{"formula": "ScAlN2", "sg": "P4/mmm", "case": "+1% biaxial strain in the (001) plane", "xc": "WC", "volume [Å³ per atom]": 10.1}
{"formula": "Ba2ZrTiO6", "sg": "Fm-3m", "case": "-0.5% strain applied along the [111] axis", "xc": "PBE", "volume [Å³ per atom]": 14.0}
{"formula": "GeSi13", "sg": "R3m", "xc": "PBE", "volume [Å³ per atom]": 20.6}
{"formula": "MgZnF4", "sg": "Cmmm", "case": "+0.8% strain applied along the [010] axis", "xc": "LDA", "volume [Å³ per atom]": 10.8}
{"formula": "SiO2", "sg": "I4/mmm", "case": "at p = 12 GPa", "xc": "SevenNet-0 (machine-learned potential)", "volume [Å³ per atom]": 16.4, "experimental value": "SiO2 (P3221) at ambient pressure: volume = 12.57 Å³/atom (diffraction)"}
{"formula": "Hf2PtSe4Te2", "sg": "P3m1", "xc": "r²SCAN+D3(BJ)", "volume [Å³ per atom]": 25.4}
{"formula": "BaSrHf2O6", "sg": "P4/mmm", "xc": "RPBE", "volume [Å³ per atom]": 14.8}
{"formula": "Mn6GaSn", "sg": "P-6m2", "case": "+0.8% uniaxial strain along [0001]", "xc": "PBEsol", "volume [Å³ per atom]": 12.4}
{"formula": "MgCdHg3ZnTe6", "sg": "P1", "case": "+2.4% uniaxial strain along [010]", "xc": "r2SCAN", "volume [Å³ per atom]": 34.2}
{"formula": "Sb2O3", "sg": "P-3m1", "xc": "MACE-MPA-0 (machine-learned potential)", "volume [Å³ per atom]": 14.5, "experimental value": "Sb2O3 (Fd-3m): volume = 17.34 Å³/atom (diffraction)"}
{"formula": "Li3Ag3PAs", "sg": "P3m1", "case": "at p = 10 GPa", "xc": "PBEsol", "volume [Å³ per atom]": 14.3}
{"formula": "PdSb2", "sg": "Pa-3", "case": "-3% strain applied along the [110] axis", "xc": "PBEsol", "volume [Å³ per atom]": 22.3, "experimental value": "unstrained PdSb2 (Pa-3): volume = 22.51 Å³/atom (diffraction)"}
{"formula": "Ta4CN", "sg": "P31m", "xc": "PBEsol", "volume [Å³ per atom]": 13.3}
{"formula": "AlB5N6", "sg": "P-6m2", "xc": "PBE+D3(BJ)", "volume [Å³ per atom]": 9.8}
{"formula": "Sr2AgGaO4", "sg": "P4/mmm", "xc": "PBE", "volume [Å³ per atom]": 15.7}
{"formula": "CrCoNi2B4", "sg": "Pm", "xc": "SevenNet-l3i5 (machine-learned potential)", "volume [Å³ per atom]": 8.2}